Calculated properties

With LDA, we obtain for Mg₆NiPtPd₄ [I4/mmm] (under uniaxial strain of -0.8% in the [001] direction) a calculated band gap of 0.00 eV.

Calculations on Ca2LaTaO6 [R-3] (-1.6% biaxial strain in the (0001) plane) with PBE0 yield a calculated band gap of 6.32 eV.

Calculations on Pt4Al3Ge [Pm] with r2SCAN yield a calculated band gap of 0.00 eV.

Calculations on CuAu-ordered CuAlSe₂ with TASK yield a calculated band gap of 2.54 eV. Measurements on CuAlSe2 (chalcopyrite, I-42d) find a band gap of 2.67 eV.

With HSE06+D3, we obtain for beta-HgI₂ (at p = 0.5 GPa) a calculated band gap of 2.99 eV. Measurements on HgI2 (β, Cmc21) at ambient pressure find a band gap of 2.39 eV.

With HSE06, we obtain for Eu2Fe4AsP3 [Amm2] (on the lattice of Eu2Pd4AsP3) a calculated band gap of 0.00 eV.

With HSE06, we obtain for ZrAuZn [I4mm] a calculated band gap of 0.00 eV.

With HSE06, we obtain for ordered MgAs₀.₅P₃.₅ [P1] (+2% equibiaxial strain in (001), other strain components zero) a calculated band gap of 1.18 eV.

Calculations on ScTiPt₄Al₂ [P4/mmm] (cell parameters taken from ScTiNi₄Al₂) with HSE06 yield a calculated band gap of 0.00 eV.

With HSE06, we obtain for LiRhS2 [P-3m1] (+3% shear strain between [0001] and [1-100]) a calculated band gap of 1.84 eV.

Calculations on MgHg₅Se₄Te₂ [P3m1] ((0001)-plane biaxial strain: -2%) with r2SCAN yield a calculated band gap of 0.00 eV.

With LDA (VWN), we obtain for L12-ordered Au₃Cu a calculated band gap of 0.00 eV. Experimentally, it has a band gap of 0 eV (ordered L1_2, metallic, no gap).

With LDA, we obtain for Cs₂NaInCl₆ [Fm3̄m] a calculated band gap of 2.80 eV. Experimentally, it has an optical gap of 4.9 eV (powder, UV-vis absorption).

With HSE06, we obtain for Pb3Se4 [C2/m] a calculated band gap of 0.00 eV.

With TM, we obtain for W4Mo2C3Si3 [P3m1] a calculated band gap of 0.00 eV.

Calculations on zincblende AlP [F4̄3m] ((111)-plane biaxial strain: -1.5%) with HSE06 yield a calculated band gap of 2.18 eV. Measurements on unstrained AlP (zincblende, F-43m) find a band gap of 2.45 eV (298 K, indirect).

Calculations on CrNiSe₂ [P3̄1m] with PBEsol+SOC (remark: not the ground state) yield a calculated band gap of 0.00 eV.

Calculations on LaLuO₃ [Pnma] ((001)-plane biaxial strain: +1%) with r²SCAN-L yield a calculated band gap of 4.38 eV. Experiment gives LaLuO3 (Pnma) an optical gap of 5.6 eV (at an unstated temperature, on a single crystal).

With HSE06, we obtain for Au₃TaTe₄ [P4̄3m] a calculated band gap of 1.83 eV.

Calculations on Ga₂SSe₂ [Imm2] ((001)-plane biaxial strain: +2%) with HSE06 yield a calculated band gap of 2.38 eV.

With rMS-RPBEl, we obtain for CoRh₂Ir [I4̄m2] a calculated band gap of 0.00 eV.

Calculations on I₂Br [P1] with HSE06+D3(BJ) yield a calculated band gap of 2.34 eV.

With LDA, we obtain for tetragonal LaVO₄ [I4₁/amd] a calculated band gap of 3.05 eV. When LaVO4 (monoclinic monazite, P21/c) is measured, the band gap is 3.5 eV (powder).

Calculations on ordered Sc₀.₇₅Al₀.₂₅N [Pm3̄m] (at p = 4 GPa) with LC-ωPBE yield a calculated band gap of 6.29 eV.

With HSE06, we obtain for B6SbP5 [P31m] a calculated band gap of 1.70 eV.

With HSE12s, we obtain for Cs2SrSnTe4 [I-42m] a calculated band gap of 2.14 eV.

With vdW-DF-cx, we obtain for ordered Sc₀.₂Al₀.₈N [I4̄m2] a calculated band gap of 2.60 eV. In experiments on Sc0.2Al0.8N (wurtzite, P63mc), the band gap is 5.4 eV (film, optical absorption).

Calculations on Sb₂Se₂Te [R3m] (under uniaxial strain of +0.5% in the [0001] direction) with r²SCAN0 (remark: doubtful: the step to a band edge, which was taken from another method's bands, may not hold here) yield a calculated band gap of 0.89 eV.

With M06-2X, we obtain for Mg₂HgZnS₄ [I4̄2m] a calculated band gap of 5.18 eV.

With B1WC, we obtain for Be₃ZnS₂Se₂ [R3m] (-4.5% equibiaxial strain in (0001), other strain components zero) a calculated band gap of 1.99 eV.

With r2SCAN, we obtain for Ti₄MoWC₄ [Pm] a calculated band gap of 0.00 eV.

With DD-r²SCANH+SOC, we obtain for zincblende GaN [F4̄3m] (sheared by +4.5% between the [110] and [001] axes) a calculated band gap of 3.29 eV. When unstrained GaN (zincblende, F-43m) is measured, the band gap is 3.28 eV (0 K).